{"compound": "Al6BAs7", "space_group": "R3m, rhombohedral", "method": "PBEsol", "electron effective mass [m_e]": 0.10}
{"compound": "Pb3CdSSe3", "space_group": "Imm2, orthorhombic", "method": "r2SCAN", "hole effective mass (harmonic mean over directions) [m_e]": 0.237}
{"compound": "Pt2Mo-type VNi2", "system": "under biaxial strain of +2.4% in the (001) plane", "method": "r2SCAN", "unit cell dimension a [Å]": 2.563, "lattice parameter b [Å]": 3.616, "lattice parameter c [Å]": 7.416, "ρ [g/cm3]": 8.136, "mean nearest-neighbour distance [Å]": 2.454, "minimum first-shell distance around Ni [Å]": 2.454, "experimental value": "VNi2 (Immm): a = 2.559, b = 3.549, c = 7.641 Å (diffraction, on the paper's own axes)"}
{"compound": "Mn3Co3Ni2", "space_group": "Immm, orthorhombic", "system": "under biaxial strain of +3% in the (100) plane", "method": "r2SCAN", "total magnetic moment per atom [μB per atom]": 1.9}
{"compound": "C8H9BrN2O3", "space_group": "P-1, triclinic", "method": "HSE06+D3", "remark": "doubtful", "electron effective mass [m_e]": 4.06}
{"compound": "As2O5", "space_group": "P63/mmc, hexagonal", "method": "HSE06+D3", "ρ [g/cm3]": 3.194, "mean nearest-neighbour distance [Å]": 1.614, "unit cell dimension a [Å]": 5.522, "lattice parameter c [Å]": 9.051, "average first-shell bond length around the As site [Å]": 1.616, "experimental value": "As2O5 (phase not stated): density 4.32 g/cm³ (described as amorphous powder)"}
{"compound": "Sc3C2Ge", "space_group": "P63/mmc, hexagonal", "system": "under biaxial strain of -0.75% in the (11-20) plane", "method": "PBEsol", "mean atomic volume [A^3/atom]": 15}
{"compound": "beta-WB", "system": "+1.6% axial strain in the [010] direction", "method": "BEEF-vdW", "electronic DOS in a window of about ±0.2 eV centered on the Fermi energy [states/eV per atom]": 0.429, "mean Fermi speed [10⁵ m/s]": 6.332, "strain energy Es [meV per atom]": 2.641, "uniaxial stress (tension positive) [GPa]": 4.660}
{"compound": "Fe3Co3Pd4", "space_group": "P3m1, trigonal", "method": "MACE-MPA-0 (machine-learned potential)", "remark": "without LO-TO splitting", "highest Γ-point phonon frequency [cm⁻¹]": 243}
{"compound": "CrCoGe", "space_group": "P-62m, hexagonal", "method": "r2SCAN", "remark": "doubtful: it relaxed to a cell whose proportions differ from the given one's by over 8%", "transverse sound velocity vt of the polycrystalline aggregate [km/s]": 2.956, "θD from the mean sound velocity [K]": 418.1}
{"compound": "TiNb4", "space_group": "I4/m, tetragonal", "method": "LDA", "electronic DOS in a window of about ±0.2 eV centered on the Fermi energy [states/eV per atom]": 1.621}
{"compound": "Ni4P2O9", "space_group": "Pnma", "method": "MACE-MPA-0 (machine-learned potential)", "remark": "without LO-TO splitting", "highest Γ-point phonon frequency [cm⁻¹]": 1160}
{"compound": "CsMg4PAs2", "space_group": "P4/mmm, tetragonal", "method": "PBEsol", "remark": "doubtful", "static relative permittivity": 14}
{"compound": "Cd5Hg2S7", "space_group": "R3m, rhombohedral", "method": "PBEsol", "formation energy [eV per atom]": -0.5}
{"compound": "ordered Cd0.4Zn0.6Te", "space_group": "I-4m2, tetragonal", "method": "WC", "calculated Eg^dir [eV]": 0.910, "experimental value": "Cd0.4Zn0.6Te (alloy, zinc blende, F-43m): optical gap 1.7 eV (film, direct; thermally evaporated, annealed at 400 C in Ar, UV-VIS-NIR spectroscopy)"}
{"compound": "AgCu2SbSe4", "space_group": "I-42m, tetragonal", "method": "SevenNet-l3i5 (machine-learned potential)", "G_VRH [GPa]": 13.37, "VRH Young's modulus [GPa]": 36.98, "second-order elastic constant C11 [GPa]": 65.24, "second-order elastic constant C12 [GPa]": 48.04, "second-order elastic constant C13 [GPa]": 46.69, "second-order elastic constant C33 [GPa]": 62.41}
{"compound": "Cu2Al3", "space_group": "I4/mmm", "method": "PBEsol", "mean atomic volume [A^3/atom]": 14}
{"compound": "VSe", "space_group": "Cmcm, orthorhombic", "method": "HSE06", "highest spin magnetic moment among all atomic sites [μ_B]": 2.561}
{"compound": "GaAlPSb", "space_group": "P3m1, trigonal", "method": "PET-MAD-S 1.6 (machine-learned potential)", "lowest q = 0 optical phonon frequency ν_opt (minus sign if imaginary) [cm⁻¹]": 61.71}
{"compound": "SrB6", "space_group": "Pm-3m, cubic", "method": "PBEsol", "mean atomic volume [A^3/atom]": 10}
{"compound": "Ga7AlTe3Se5", "space_group": "P3m1, trigonal", "method": "B1WC", "calculated VBM–CBM gap [eV]": 1.4}
{"compound": "CaH2", "space_group": "P42/mnm, tetragonal", "method": "SevenNet-l3i5 (machine-learned potential)", "mean atomic volume [A^3/atom]": 16, "experimental value": "CaH2 (Pnma): volume 11.98 Å³/atom (diffraction)"}
{"compound": "Sn2MnSe3S3", "space_group": "Cm", "system": "+1.5% biaxial strain in the (001) plane, other dimensions held", "method": "HISS", "highest spin magnetic moment among all atomic sites [μ_B]": 3.932}
{"compound": "MoCo2Cu", "space_group": "I4/mmm, tetragonal", "method": "PBEsol", "electronic DOS in a window of about ±0.2 eV centered on the Fermi energy [states/eV per atom]": 0.633, "mean Fermi speed [10⁵ m/s]": 3.524, "G_VRH [GPa]": 110.7, "VRH Young's modulus [GPa]": 291.2, "second-order elastic constant C11 [GPa]": 346.3, "second-order elastic constant C12 [GPa]": 215.9}